Computed values

- spinel CoCr2O4, structure relaxed with r2SCAN+rVV10: HSE06 (remark: on the structure from r²SCAN+rVV10) high-frequency relative permittivity 4.74
- BaGa2Ge2O8 in P21/c, No. 14: BLYP high-frequency relative permittivity 3.03
- BaEr2O5Zn in Pnma, No. 62: r2SCAN high-frequency relative permittivity 4.18
- Ba3O13V4 in C2/c, No. 15: HSE06 high-frequency relative permittivity 3.12
- B1 FRb: HSEsol high-frequency relative permittivity 2.03; vs experiment: electronic permittivity 1.96
- BaF4Ni in Cmc21, No. 36: revPBE high-frequency relative permittivity 2.86
- BaZnF4 in Cmc21: HSEsol high-frequency relative permittivity 2.35
- cubic InP in F-43m, No. 216, structure relaxed with r2SCAN+rVV10: r2SCAN with spin-orbit coupling (remark: by independent particles and with the shift to HSE06's gap) high-frequency relative permittivity 9.07; vs experiment: electronic permittivity 9.52 (single crystal, optical value extrapolated to zero energy)
- magnesite (CMgO3) in R-3c, No. 167: r2SCAN high-frequency relative permittivity 2.63
- KO3Ta in Pm-3m, No. 221: PBE+D3 high-frequency relative permittivity 5.37; vs experiment: electronic permittivity 4.592
- ordered chalcopyrite P2SnZn: revPBE high-frequency relative permittivity 12.4; vs experiment: electronic permittivity 8.08 (chalcopyrite, 300 K)
- triclinic S2SbTl: RPBE high-frequency relative permittivity 5.51; vs experiment: electronic permittivity 10.732 (300 K, refractive index dispersion)
- corundum-type Mg4Nb2O9: r2SCAN high-frequency relative permittivity 3.75
- Ga2MgS4 in C2/c, No. 15: B3LYP high-frequency relative permittivity 4.92
- chlorargyrite (AgCl), with r2SCAN cell and atomic positions: HSE06 (remark: on the structure from r²SCAN) high-frequency relative permittivity 4.18; vs experiment: electronic permittivity 3.9
- rock-salt NaBr in Fm-3m, on the r2SCAN+rVV10 structure: r2SCAN+rVV10 with independent particles and G0W0's gap high-frequency relative permittivity 2.58; vs experiment: electronic permittivity 2.59